{"formula": "VRuPtPd", "sg": "No. 47", "xc": "PET-MAD-S 1.6 (machine-learned potential)", "B0 [GPa]": 238}
{"formula": "InGa₃Sb₂As₂", "sg": "No. 6", "xc": "MACE-MPA-0+D3(BJ) (machine-learned potential)", "heat of formation [eV per atom]": -0.16}
{"formula": "LiRhSSe", "sg": "R3m", "xc": "r²SCAN", "volumetric mass density [g/cm³]": 5.120, "⟨dNN⟩ [Å]": 2.475, "a-axis lattice constant [Å]": 3.615, "unit-cell edge length c [Å]": 18.99, "average distance from the Li site to its 7 nearest neighbors [Å]": 2.809}
{"formula": "SrRu₂O₆", "sg": "No. 162", "case": "+1.6% biaxial strain parallel to (10-10)", "experiment": "unstrained SrRu2O6 (P-31m): a = 5.204, c = 5.234 Å (295 K, X-ray powder diffraction)", "xc": "r²SCAN", "unit-cell edge length c [Å]": 5.189, "volumetric mass density [g/cm³]": 5.151, "⟨dNN⟩ [Å]": 1.996, "min. O–1NN distance [Å]": 1.926, "first-shell O bond distance (max.) [Å]": 1.940, "relative change in the (10-10) interplanar spacing [%]": -1.464}
{"formula": "BaSrBiI", "sg": "No. 160", "xc": "PET-OMat-S (machine-learned potential)", "Voigt–Reuss–Hill shear modulus [GPa]": 10.34, "Young's modulus (Voigt–Reuss–Hill average) [GPa]": 26.11, "second-order elastic constant C11 [GPa]": 36.20, "second-order elastic constant C12 [GPa]": 12.92, "second-order elastic constant C13 [GPa]": 11.07, "second-order elastic constant C33 [GPa]": 25.17}
{"formula": "CaSn₂S₃", "sg": "No. 139", "xc": "PBEsol", "B0 [GPa]": 61}
{"formula": "BaSr3Mg4", "sg": "Im-3m", "xc": "r²SCAN", "B0 [GPa]": 20}
{"formula": "Ga₃N₂As", "sg": "No. 156", "case": "-1% biaxial strain parallel to (10-10)", "xc": "HSEsol", "calculated band gap Eg [eV]": 0.00}